DFT results

crystal  space group  case  functional  remark  result  observed
RbO2F2(010)  No. 12  slab thickness = 8.8 Å  HSE06 hybrid DFT  -  calculated direct gap Eg,dir 1.922 eV  -
PbSbO2I(010)  No. 11  slab thickness = 10.6 Å  DFT (PBEsol)  -  calculated direct gap Eg,dir 2.441 eV  bulk PbSbO2I (alloy, I4/mmm): band gap = 2.48 eV (UV/Vis diffuse reflectance)
BaAs2P  No. 12  -  HSEsol  -  calculated direct gap Eg,dir 1.417 eV  -
HfSSe  No. 12  -  mTASK  -  calculated direct gap Eg,dir 1.744 eV  -
CsTlTe(11-20)  No. 156  slab thickness = 7.5 Å  r2SCAN+SOC  -  calculated direct gap Eg,dir 1.293 eV  -
HgVO3  No. 2  nanosheet, thickness 1 layer  HSE06+D3(BJ)  -  calculated direct gap Eg,dir 3.414 eV; reciprocal of the direction-averaged inverse hole effective mass 1.409 m_e  -
Ga2BN3  No. 44  -  r2SCAN+rVV10  -  calculated direct gap Eg,dir 3.115 eV  -
GaAl4P4As(010)  No. 8  slab thickness = 7.8 Å  HSEsol  -  calculated direct gap Eg,dir 2.188 eV  -
CsPbTlBr6(11-20)  No. 149  slab thickness = 15.1 Å  HSEsol+SOC  -  calculated direct gap Eg,dir 2.330 eV  -
BiSbSeTe2  No. 8  nanosheet, thickness 1 layer  HISS  -  calculated direct gap Eg,dir 1.413 eV; reciprocal of the direction-averaged inverse hole effective mass 0.291 m_e  -
K6O2Se(11-20)  No. 162  slab thickness = 6.9 Å  r2SCAN+D3(BJ)-ATM  -  calculated direct gap Eg,dir 1.114 eV  -
Ag2SiTe3(010)  No. 9  slab thickness = 19.9 Å  HISS+SOC  -  calculated direct gap Eg,dir 1.542 eV  -
YS2  No. 12  -  HISS+SOC  -  calculated direct gap Eg,dir 3.623 eV; reciprocal of the direction-averaged inverse hole effective mass 0.992 m_e  -
SrCuSb  P63/mmc  (11-20) surface, 6.7 Å film  HSE06 hybrid DFT  -  calculated direct gap Eg,dir 0.984 eV  -
GaI2(100)  No. 5  slab thickness = 20.6 Å  DFT (PBEsol)  -  calculated direct gap Eg,dir 2.255 eV  -
CdHgZn3Se5(100)  No. 44  slab thickness = 4.1 Å  HSE03  -  calculated direct gap Eg,dir 2.410 eV  -
KNa2VO4  -  (100) thin film, approximately 14 Å thick, indexed in the unit cell of the ordered structure  HSE06 hybrid DFT  -  calculated direct gap Eg,dir 5.032 eV  -
Al3AsSb2  No. 186  -  rSCAN  -  calculated direct gap Eg,dir 0.716 eV  -
RbMgSb(100)  No. 129  slab thickness = 12.1 Å  HSE06 hybrid DFT  -  calculated direct gap Eg,dir 1.408 eV  -
Cs2TeCl4Br2  No. 139  -  HSEsol  -  calculated direct gap Eg,dir 3.348 eV; reciprocal of the direction-averaged inverse hole effective mass 1.555 m_e  -
CsRb4Br5  No. 139  -  HSE06 hybrid DFT  -  calculated direct gap Eg,dir 5.352 eV  -
YHBrI  P-3m1  sheet, 2 layers  HISS+SOC  -  calculated direct gap Eg,dir 4.461 eV; reciprocal of the direction-averaged inverse hole effective mass 0.797 m_e  -
GaP  No. 136  -  LDA (VWN)  -  calculated direct gap Eg,dir 1.235 eV  GaP (zincblende, F-43m): smallest direct gap = 2.89 eV (0 K)
PtSSe  C2/m  -  DFT-LDA  doubtful: the gap is so narrow that the bands may be crossed or inverted  calculated direct gap Eg,dir 0.473 eV  -
ScVO4  P2/c  (010) surface, 10.4 Å film  r2SCAN+rVV10  -  calculated direct gap Eg,dir 2.581 eV  bulk ScVO4 (I41/amd): optical gap = 3.49 eV (77 K, lowest band of the luminescence excitation spectrum)
Ge2Sb4STe7  Pm  sheet, 1 layer  HSE06 hybrid DFT  -  calculated direct gap Eg,dir 0.969 eV  -
SrS3  P-421m  (100) surface, 10.0 Å film  GW (G0W0 from r2SCAN)  -  calculated direct gap Eg,dir 3.316 eV  -
Ge3O4(010)  No. 55  slab thickness = 20.9 Å  r2SCAN+rVV10  -  calculated direct gap Eg,dir 1.880 eV  -
In6PSb5(110)  No. 12  slab thickness = 7.9 Å  r2SCAN meta-GGA  -  calculated direct gap Eg,dir 0.593 eV  -
ScIn3AlN5  No. 44  -  vdW-DF3-opt1  -  calculated direct gap Eg,dir 0.529 eV  -
RbCaSb  -  (100) thin film, approx. thickness 11 Å, Sr instead of the outermost Ca  vdW-DF3-opt2  -  calculated direct gap Eg,dir 0.814 eV  -
B5P2AsSb2(010)  No. 44  slab thickness = 3.4 Å  HSE06 hybrid DFT  -  calculated direct gap Eg,dir 1.581 eV  -